DFT results

SO$_2$Cl$_2$ (Fdd2, no. 43) was studied in rev-vdW-DF2, where its mass per unit volume equals 2.08 g/cm3 and its formation energy with respect to competing phases equals -53 meV per atom. Mo2Ni3Si (P63/mmc) was studied in r2SCAN meta-GGA, where its V/N equals 12 A^3/atom. Within HSE06 hybrid DFT, Nd$_2$FeAlO$_6$ (P2$_1$/c, no. 14) (remark: 4f levels left out) is found to have a calculated bandgap energy of 3.8 eV. RbBi3F10 (Fm-3m) was studied in r2SCAN meta-GGA, where its mass per unit volume equals 6.89 g/cm3, its formation energy with respect to competing phases equals -16 meV per atom and its atomization energy per atom equals 3.87 eV atom⁻¹. BaCu$_2$O$_4$ (Fmmm, no. 69) was studied in HSE06 hybrid DFT, where its calculated bandgap energy equals 2.7 eV. Within HSE06 hybrid DFT, arsenolite (As$_2$O$_3$) (Fd$\bar{3}$m, no. 227) is found to have a calculated bandgap energy of 5.4 eV. Experiment gives it a band gap of 4.0 eV (senarmontite type). Within r2SCAN meta-GGA, black dioptase (CuSiO$_3$) (R$\bar{3}$, no. 148) is found to have a calculated smallest direct gap of 1.84 eV. As measured, CuSiO3 (R-3) has a band gap of 3.52 eV (dehydrated dioptase, powder, 300 K, UV-VIS reflectance). Within r2SCAN+U, Cu$_2$MnO$_4$ (Imma, no. 74) is found to have a V/N of 10 A^3/atom. LuRu$_2$ (Fd$\bar{3}$m, no. 227) was studied in r2SCAN meta-GGA, where its V/N equals 17 A^3/atom. Within DFT (PBE), SiO$_2$ (I222, no. 23) is found to have a net magnetic moment μ of 0.0 μ_B/atom. MgCrP$_2$O$_7$ (P2, no. 3) was studied in r2SCAN+U, where its largest local moment equals 3.01 Bohr magnetons, its μ$_{0M}$ equals 0.00 T and its energy of the lowest non-ferromagnetic order relative to the ferromagnetic state equals -8 meV per magnetic atom. Within a study of an altermagnet's splitting in HSE06 (with r2SCAN's k-mesh correction), Ca$_2$Cu$_3$O$_4$Cl$_2$ (I4/mmm, no. 139) (remark: from a coarse k-mesh) is found to have a HSE06 mean altermagnetic band splitting of 0.035 eV. AgBiOI$_2$ (P2$_1$/m, no. 11) was studied in r2SCAN+rVV10, where its E$_{form}$ equals -0.8 eV atom⁻¹. Na$_2$SrBi$_2$O$_5$ (P1, no. 1) was studied in HSE06 hybrid DFT, where its calculated smallest direct gap equals 3.24 eV. Cs$_3$LiBS$_4$ (P$\bar{1}$, no. 2) was studied in r2SCAN meta-GGA, where its E$_{form}$ equals -1.2 eV atom⁻¹. Within HSE06 hybrid DFT, NaLiLu$_2$O$_4$ (P2/c, no. 13) is found to have a calculated bandgap energy of 5.6 eV. TlAlO$_2$ (R32, no. 155) was studied in r2SCAN meta-GGA, where its V/N equals 15 A^3/atom. Experiment gives TlAlO2 (R-3m) a volume of 14.90 Å³/atom (diffraction). Li3V2O5 (C2/m) was studied in r2SCAN meta-GGA, where its mass per unit volume equals 4.01 g/cm3, its formation energy with respect to competing phases equals 47 meV per atom and its atomization energy per atom equals 5.35 eV atom⁻¹. B2 HfCo (Pm-3m) was studied in r2SCAN meta-GGA, where its largest local moment equals 1.44 Bohr magnetons, its μ$_{0M}$ equals 0.35 T and its abs(P(E$_F$)) equals 63 %. Within HSE06 hybrid DFT, LuTaO$_4$ (P2$_1$, no. 4) is found to have a calculated bandgap energy of 4.9 eV. Within r2SCAN meta-GGA, cubic BaFeO$_3$ (Pm$\bar{3}$m, no. 221) is found to have a net magnetic moment μ of 0.8 μ_B/atom. As measured, it has a saturation moment per atom of 0.7 μB (cubic perovskite, powder, in a saturating field, magnetisation). Within DFT (PBE), YRh$_3$C (Pm$\bar{3}$m, no. 221) is found to have a net magnetic moment μ of 0.0 μ_B/atom. Within r2SCAN meta-GGA, LiAg2VS4 (I-4) is found to have a calculated bandgap energy of 0.7 eV. HgAuSI (Pbcm, no. 57) was studied in r2SCAN+rVV10, where its V/N equals 31 A^3/atom.